DFT results

Formula; Symmetry; System; Method; Remark; Result; measured
monoclinic CdSnSiO5; C2/c; neutral silicon vacancy (V_Si), cell size N_atoms = 48; rev-vdW-DF2; doubtful; computed widest band gap in the vicinity of the Fermi level 1.401 eV; -
orthorhombic ordered Mg0.4Cd0.2Zn0.4Se; Imm2; substitutional antimony impurity at the selenium site (Sb_Se) (next to 3 Mg and 1 Zn), 10% Sb-doped; HSE; doubtful: a hybrid seldom loses a moment, so this one has probably kept a false state from its start; "computed widest band gap in the vicinity of the Fermi level 1.334 eV; computed E_LUMO − E_HOMO 0.000 eV; total magnetic moment per cell 0.000 μB; maximum site-projected spin moment 0.000 μB"; -
monazite-type CaSO4; P21/c; neutral O vacancy (site 1 of 4), 24-atom cell; GGA-PBEsol; -; "computed widest band gap in the vicinity of the Fermi level 5.061 eV; computed E_LUMO − E_HOMO 5.061 eV"; -
Ag3NO3Se; R3c; Br substituting for O, 1 in 12; GAM; -; "computed widest band gap in the vicinity of the Fermi level 1.059 eV; computed E_LUMO − E_HOMO 0.000 eV"; -
hexagonal FrNiBr3; P6_3/mmc; -; EV93; -; "computed widest band gap in the vicinity of the Fermi level 1.268 eV; computed E_LUMO − E_HOMO 1.268 eV"; -
trigonal Ga6P5Sb; P3m1; -; HISS; -; "computed widest band gap in the vicinity of the Fermi level 0.497 eV; computed E_LUMO − E_HOMO 0.497 eV"; -
orthorhombic ordered K3OCl0.5Br0.5; Cmmm; neutral interstitial helium atom (He_i), cell size N_atoms = 30; HSE; -; "computed widest band gap in the vicinity of the Fermi level 2.375 eV; computed E_LUMO − E_HOMO 2.375 eV"; -
tetragonal PbO; -; substitutional niobium impurity at the lead site (Nb_Pb), 1 out of 16; HSE; -; "computed widest band gap in the vicinity of the Fermi level 1.414 eV; computed E_LUMO − E_HOMO 0.000 eV"; undoped PbO (P4/nmm): band gap 1.94 eV (300 K, optical absorption)
monoclinic Hg6ZnSe3Te4; Cm; neutral selenium self-interstitial (Se_i), cell size N_atoms = 42; HISS; -; "computed widest band gap in the vicinity of the Fermi level 0.394 eV; computed E_LUMO − E_HOMO 0.394 eV"; -
orthorhombic SnBr2; Pnma; neutral bromine vacancy (V_Br) (2-fold site), cell size N_atoms = 24; DD-RSH-CAM; -; "computed widest band gap in the vicinity of the Fermi level 1.617 eV; computed E_LUMO − E_HOMO 1.278 eV; total magnetic moment per cell 1 μB; maximum site-projected spin moment 0.189 μB"; undoped SnBr2 (Pnma): band gap 3.4 eV (powder, 300 K, diffuse reflectance)
hexagonal GeSi5; P-6m2; neutral silicon vacancy (V_Si) (site 5 of 5), cell size N_atoms = 48; DD-RSH-CAM; doubtful: the cell, or its vacuum, may be too small for this result; "computed widest band gap in the vicinity of the Fermi level 0.673 eV; computed E_LUMO − E_HOMO 0.673 eV"; -
scheelite-type SrMoO4; -; substitutional rhodium impurity at the strontium site (Rh_Sr), 1 out of 4; HSE; -; "computed widest band gap in the vicinity of the Fermi level 2.761 eV; computed E_LUMO − E_HOMO 2.761 eV; total magnetic moment per cell 1 μB; maximum site-projected spin moment 0.723 μB"; -